In experiments on MgSe (zinc blende, F-43m), the band gap is 4.05 eV (300 K).
Q: What does GW (G₀W₀@PBE) give for NaCl-type MgSe?
A: The computed minimum direct energy gap is 3.931 eV.

Task: estimate the DFT-HSE06 result for trigonal Al2InN3 (No. 156) (ε_biax = -3% in the (0001) plane).
Answer: computed minimum direct energy gap 2.163 eV

Task: estimate the PBE0@PBE result for rhombohedral CCaN2 (No. 166).
Answer: computed minimum direct energy gap 6.392 eV

Q: What does DFT (LDA) give for LaSCl (P4/nmm)?
A: The computed minimum direct energy gap is 0.862 eV.

Q: What does GW (G₀W₀@PBEsol) give for PbTiO3 (P4mm)?
A: The computed minimum direct energy gap is 3.969 eV.

Task: estimate the DFT-PBEsol result for rhombohedral NaO2Tl (No. 166) (ε_biax = -3% in the (0001) plane).
Answer: computed minimum direct energy gap 0.799 eV

When BP (F-43m) is measured, the smallest direct gap is 4.25 eV (film, photo- and electroreflectance).
Q: What does PBE0 give for cubic BP (at p = 10 GPa)?
A: The computed minimum direct energy gap is 5.142 eV.

Experimentally, unstrained SeZn (zincblende, F-43m) has a band gap of 2.82 eV (0 K).
Task: estimate the DFT-r2SCAN result for zinc-blende SeZn (uniaxial strain ε = -1% along [111]).
Answer: computed minimum direct energy gap 1.841 eV

Q: What does GW (G₀W₀@PBE) give for B3 BeS (+2.4% [111] uniaxial strain, lateral dimensions fixed)?
A: The computed minimum direct energy gap is 6.959 eV.

In experiments on unstrained GaP (F-43m), the smallest direct gap is 2.78 eV (E0 end point of the alloy series).
Q: What does GW (G₀W₀@LDA) give for zinc-blende GaP (F-43m) (+1.6% biaxial strain in the (001) plane, other dimensions held)?
A: The computed minimum direct energy gap is 2.319 eV.

Task: estimate the DFT (LDA) result for tetragonal Al3As2N (No. 119).
Answer: computed minimum direct energy gap 0.286 eV

Experimentally, AgInO2 (R-3m) has a smallest direct gap of 3.0 eV (3-layer polytype, powder, diffuse reflectance).
Q: What does DFT-PBEsol give for delafossite AgInO2?
A: The computed minimum direct energy gap is 1.023 eV.

Experimentally, unstrained SiC (cubic, F-43m) has a smallest direct gap of 6.0 eV (300 K).
Task: estimate the PBE+D3(BJ) result for 3C-SiC (F-43m) (-1.6% uniaxial strain along [110]).
Answer: computed minimum direct energy gap 4.393 eV

Task: estimate the PBE0@PBE result for CaCl2-type Br2Ca.
Answer: computed minimum direct energy gap 6.764 eV

Q: What does revTPSS give for rock-salt HNa?
A: The computed minimum direct energy gap is 5.223 eV.

Q: What does GW (G₀W₀@PBE) give for antifluorite Na2Se (ε_biax = -0.5% in the (111) plane)?
A: The computed minimum direct energy gap is 3.575 eV.

Experiment gives AlAs (F-43m) a smallest direct gap of 2.9 eV (zinc blende, photoresponse of surface barrier contact).
Task: estimate the HSE03 result for B3 AlAs.
Answer: computed minimum direct energy gap 2.684 eV

When O2Si (P42/mnm) at ambient pressure is measured, the optical gap is 8.75 eV (single crystal, 290 K, optical absorption threshold).
Task: estimate the HSE06@PBE result for monoclinic O2Si (No. 9) (at p = 3 GPa).
Answer: computed minimum direct energy gap 7.804 eV

When Li3Sb (Fm-3m) is measured, the smallest direct gap is 3.1 eV (film, optical).
Q: What does HSE06@PBE give for Li3Sb (Fm-3m) (+0.8% uniaxial strain along [110])?
A: The computed minimum direct energy gap is 3.141 eV.

Task: estimate the HSE06@PBE result for CaC2-type BaO2 (shear strain of +1.5% between the [110] and [001] directions).
Answer: computed minimum direct energy gap 3.952 eV

Measurements on unstrained GeO2 (rutile, P42/mnm) find a band gap of 4.6 eV (single crystal, spectroscopic ellipsometry).
Q: What does DFT-r2SCAN give for rutile GeO2 (P42/mnm) (+1% biaxial strain in the (001) plane)?
A: The computed minimum direct energy gap is 2.172 eV.

Task: estimate the DFT-PBEsol result for rhombohedral AlBN2 (No. 160) (ε_biax = +0.8% in the (0001) plane).
Answer: computed minimum direct energy gap 3.853 eV

Experimentally, unstrained KO3Ta (Pm-3m) has a smallest direct gap of 4.15 eV (295 K, spectroscopic ellipsometry).
Task: estimate the GW (G₀W₀@PBE) result for cubic KO3Ta (ε_biax = +2% in the (001) plane).
Answer: computed minimum direct energy gap 3.938 eV

Task: estimate the GW (G₀W₀@PBE) result for rhombohedral BeHgS2 (No. 160) (uniaxial strain ε = +3.6% along [0001]).
Answer: computed minimum direct energy gap 1.225 eV